[r²SCAN+rVV10] rhombohedral Cs3K2AuAs2 (R-3m): m_e* (∥ ab) = 0.32 m0, electron effective mass along c = 0.24 m0
[r2SCAN] MgPdAg (Cm): formation enthalpy = -0.42 eV atom⁻¹
[r2SCAN] Li3Nb7O19 (P63/m): average volume per atom = 11.6 A^3/atom
[r2SCAN] monoclinic Ti4Au2In5 (P2/m): d_NN(Au–Au) = 2.76 Å, nearest-neighbour bond length d(Ti–Au) = 2.79 Å, nearest-neighbour bond length d(Au–In) = 2.80 Å, nearest-neighbour bond length d(Ti–In) = 2.95 Å
[r²SCAN+rVV10] trigonal Cs2BaTa6O3Br15 (P-31c): oxygen electric field gradient (V_zz) = 2.12 ×10²¹ V/m², asymmetry parameter η of the O EFG tensor = 0.14, absolute value of the nuclear quadrupole coupling constant of oxygen = 1.31 MHz, highest nuclear quadrupole resonance frequency of oxygen = 0.393 MHz
[r²SCAN+U] trigonal CsYPuBr6 (P-31c): avg. Bader vol. (Cs) = 41.1 Å3, avg. Bader vol. (Y) = 15.0 Å3, avg. Bader vol. (Pu) = 25.4 Å3, avg. Bader vol. (Br) = 43.5 Å3
[r²SCAN+rVV10] rhombohedral La8As3NTe4 (R-3m): arsenic electric field gradient (V_zz) = -1.17 ×10²¹ V/m², asymmetry parameter η of the As EFG tensor = 0.51, absolute value of the nuclear quadrupole coupling constant of arsenic = 8.81 MHz, highest nuclear quadrupole resonance frequency of arsenic = 4.59 MHz, nitrogen electric field gradient (V_zz) = 0.20 ×10²¹ V/m², asymmetry parameter η of the N EFG tensor = 0.00
[r2SCAN] Sc2PdPt9 (P4/mmm): electronic density of states at the Fermi level N(E_F) = 0.93 per eV per atom
[HSE06] triclinic ZnGa3ON3 (P1): computed minimum direct energy gap = 2.61 eV, computed band gap with SOC = 2.61 eV
[r²SCAN+rVV10 shifted to the HSE06 gap] CmBr4 (P-1): zero-frequency electronic refractive index = 2.16, electronic part of the relative permittivity (ε_el) = 4.66, index of refraction n for 589 nm light = 2.32, long-wavelength Δn = 0.626, birefringence at 589 nm = 0.905, direct-transition absorption onset at α = 1 × 10⁴ cm⁻¹ = 3.18 eV
[r2SCAN] rhombohedral Sc4AgInAl2 (R-3m): In 5p PDOS per atom integrated over occupied states = 2.5, indium 5p band centre (filled states only, Fermi level at zero) = -2.82 eV, Al 3p PDOS per atom integrated over occupied states = 2.6, aluminum 3p band centre (filled states only, Fermi level at zero) = -2.34 eV
[r²SCAN+U] triclinic Cu5Mn2O10 (P-1): formation enthalpy = -0.97 eV atom⁻¹
[r2SCAN] monoclinic HfTi2Ni3PdAs4 (Pm): electronic density of states at the Fermi level N(E_F) = 0.18 per eV per atom
[r2SCAN] Zr6Co2Pd (Immm): nearest-neighbour bond length d(Zr–Co) = 2.51 Å, nearest-neighbour bond length d(Zr–Pd) = 2.78 Å
[r²SCAN+U+rVV10] tetragonal Cs3Mn2Br7 (I4/mmm): Cs 5p PDOS per atom integrated over occupied states = 6.0, occupied Cs 5p band center relative to the valence band maximum = -6.66 eV, Mn 3d PDOS per atom integrated over occupied states = 5.2, occupied Mn 3d band center relative to the valence band maximum = -2.98 eV, Br 4p PDOS per atom integrated over occupied states = 5.7, occupied Br 4p band center relative to the valence band maximum = -1.35 eV
[r2SCAN] SrHfF6 (Cmme): average volume per atom = 13.6 A^3/atom [observed: SrHfF6 (P21/c): volume 15.94 Å³/atom (293 K, diffraction)]
[r2SCAN] monoclinic RuAl4 (Cm): shear modulus of elasticity = 68.1 GPa, modulus of elasticity = 175 GPa, Poisson coefficient = 0.28, density ρ = 4.66 g/cm3, bulk modulus (K) = 135 GPa, universal anisotropy = 0.24
[r2SCAN] elpasolite Cs2KGaF6: mean Bader effective charge Q_B of Cs = 0.92 e, mean Bader effective charge Q_B of K = 0.89 e, mean Bader effective charge Q_B of Ga = 2.18 e, mean Bader effective charge Q_B of F = -0.82 e
[r²SCAN+rVV10] monoclinic KTlSe (P2_1/m): mean Bader effective charge Q_B of K = 0.79 e, mean Bader effective charge Q_B of Tl = 0.33 e, mean Bader effective charge Q_B of Se = -1.12 e
[r2SCAN] monoclinic K3Dy2YO6 (C2/m): mean Bader effective charge Q_B of K = 0.81 e, mean Bader effective charge Q_B of Dy = 2.11 e, mean Bader effective charge Q_B of Y = 2.16 e, mean Bader effective charge Q_B of O = -1.47 e
[r²SCAN + spin-orbit coupling] orthorhombic Cs2ZrP2 (Ibam): valence-band spin-splitting energy = 0.00 meV, spin-splitting coefficient α_VB = 0.00 eV Å, CB spin splitting = 0.00 meV, k-linear conduction-band spin-splitting coefficient = 0.00 eV Å
[r²SCAN + spin-orbit coupling] orthorhombic Mn5Ga (Cmmm): MAE per unit volume = 0.075 MJ/m³, E_MAE = 0.0082 meV per magnetic atom
[r2SCAN] monoclinic La2CoGa (P2_1/m): bulk modulus K = 44 GPa
[r2SCAN] tetragonal Ca4MgF10 (I4/m): formation enthalpy = -4.11 eV atom⁻¹